First-principles data

crystal & symmetry & system & theory & remark & result & expt. \\
\hline
In$_4$Ga$_2$P$_5$As & Pm & - & HSEsol & - & theoretical largest energy gap near the Fermi level 1.210 eV; theoretical occupied-unoccupied gap 1.210 eV & - \\
Y2RhSn & P21/m & (010) surface, 5.8 Å film & optB88-vdW & - & WF 3.54 eV & - \\
Zr2PdAu & P4/mmm & - & HSE06 & - & density of electronic states g(E) within roughly 0.4 eV on either side of the Fermi level 0.831 states/eV per atom & - \\
ZnO(11$\bar{2}$0) slab & R3m & slab thickness = 4.8 Å & r²SCAN & - & valence band maximum below the vacuum level 6.05 eV & ZnO (P63mc): ionisation energy = 7.82 eV (photothreshold) \\
Y$_2$SSe$_2$(010) slab & Immm & slab thickness = 5.6 Å & PET-OMat-S (machine-learned potential) & - & E$_{surf}$ 0.32 J m-2 & - \\
V$_3$MoGe$_8$ & Immm & - & PET-OMAD-S (machine-learned potential) & - & atomic volume 14.4 Å³/atom & - \\
Rb$_2$OsF$_6$ & P$\bar{3}$m1 & neutral F self-interstitial, pure-element reservoirs, 27-atom supercell & PBEsol & - & formation energy E$_f$ -1.75 eV & - \\
Ba$_2$PtPdGa$_6$(11$\bar{2}$0) slab & R$\bar{3}$m & slab thickness = 9.8 Å & HSE06 & - & theoretical electronic band gap 0.00 eV & - \\
K$_2$NaZnF$_6$ & I4/m & - & PBEsol & - & unit-cell parameter a 5.849 angstrom; unit cell dimension c 8.331 angstrom & - \\
chalcopyrite MgSnSb$_2$(110) slab & - & slab thickness = 6.9 Å & HSE06 & - & electron affinity (EA) 4.52 eV & - \\
MnP-type PdSi & - & - & rMS-RPBEl & - & atomic volume 14.7 Å³/atom & volume = 14.51 Å³/atom (diffraction) \\
BSe & P-3m1 & sheet, 1 layer & HSE06+BSE & - & binding energy E$_{bind}$ of the lowest momentum-direct exciton 0.801 eV; optical gap (lowest bright exciton) 3.469 eV & - \\
PuAl4 & Imma & (100) surface, 8.8 Å film & LDA & not the ground state & theoretical electronic band gap 0.00 eV & - \\
V$_2$Mo$_3$Cr$_4$(10$\bar{1}$0) slab & P$\bar{3}$m1 & slab thickness = 14.5 Å & LDA & - & WF 4.30 eV & - \\
Ni$_5$CuAl$_4$ & P4/mmm & - & MACE-MPA-0 (machine-learned potential) & - & bulk modulus B$_0$ 166 GPa & - \\
Ti$_5$NbRu$_6$(001) slab & Immm & slab thickness = 13.0 Å & r²SCAN & - & E$_{surf}$ 2.68 J m-2 & - \\
Y6ZnSe5 & C2/m & neutral Zn-on-Se antisite (site 3 of 3), 36-atom cell & HSE12s & - & density of electronic states g(E) within roughly 0.4 eV on either side of the Fermi level 0.327 states/eV per atom & - \\
Fe2Pd6Ag & - & (001) film, about 8 Å thick (on the ordered crystal's own axes), with Mn for the outermost Fe & HSE06 & - & total magnetic moment per atom 1.14 μB/atom & - \\
Ta$_4$VB$_6$ & P2/m & - & r²SCAN & - & unit-cell parameter a 3.112 angstrom; unit cell dimension b 3.256 angstrom; unit cell dimension c 11.36 angstrom; mass per unit volume 12.23 g cm⁻³; avg. NN distance r$_{NN}$ 2.056 angstrom; average distance between V and its 12 nearest neighbours 2.410 angstrom & - \\
Hf$_3$Zr$_3$P$_2$As$_2$ & Cm & - & PET-OMat-S (machine-learned potential) & doubtful: it relaxed to a cell whose proportions differ from the given one's by over 8% & G$_{VRH}$ 43.39 GPa; aggregate Young's modulus Y (VRH) 116.7 GPa; frequency of the highest optical mode at Γ in the computed cell 336.3 cm^-1; alloy formation enthalpy from the Cmcm parent compounds Hf$_3$PAs and Zr$_3$PAs 0.005 meV atom⁻¹; Hill-averaged Poisson ratio 0.344; polycrystalline P-wave velocity 4.638 km s⁻¹ & - \\
NiO$_2$ & P6$_3$mc & 2D sheet, 3-layer & rVV10 & - & valence band maximum below the vacuum level 8.09 eV & - \\
CaMg2CdTe2Se2 & I4/mmm & - & PBEsol & - & atomic volume 25.0 Å³/atom & - \\
TiMnO4 & P2/c & (001) surface, 4.9 Å film & PBEsol & not the ground state & largest on-site spin moment 2.358 μB & - \\
BaP$_3$ & P2$_1$/c & K substitutional on Ba, sublattice concentration 1/8 & r²SCAN & - & substitution energy E$_{sub}$ 2.32 eV & - \\
Ti$_3$VMn$_4$ & P4/mmm & - & HISS & doubtful: the average over energy may be far from the value at the Fermi level itself, and can even change the other way & density of electronic states g(E) within roughly 0.4 eV on either side of the Fermi level 0.920 states/eV per atom & - \\
CdMn$_2$Br$_6$ & P$\bar{3}$1m & - & HISS & - & largest on-site spin moment 4.696 μB & - \\
BaYAgSe$_3$(110) slab & Cmcm & slab thickness = 4.0 Å & r²SCAN+rVV10 & - & valence band maximum below the vacuum level 4.84 eV & - \\
V$_3$W$_5$ & Im$\bar{3}$m & Zr substitutional on W (next to 8 W), sublattice concentration 1/20 & PET-OMat-S (machine-learned potential) & - & substitution energy E$_{sub}$ 1.38 eV & - \\
InBiS$_2$ & P2$_1$/m & - & r²SCAN & - & E$_{form}$ -0.56 eV/atom & - \\
D019 Fe3Sn & P63/mmc & Cr substituting for Fe, 1 in 18 & PET-OMat-S (machine-learned potential) & - & substitution energy E$_{sub}$ 0.56 eV & - \\
Sr$_6$TaO$_8$ & Fm$\bar{3}$m & - & r²SCAN & - & unit-cell parameter a 10.18 angstrom & - \\
Ba$_2$EuNbO$_6$ & I4/m & Ta substitutional on Nb, sublattice concentration 1/4 & PBEsol & - & unit-cell parameter a 5.948 angstrom; unit cell dimension c 8.552 angstrom; mean dopant–neighbour distance over the 6 closest atoms 1.995 angstrom; change in cell volume per atom 0.051 % & - \\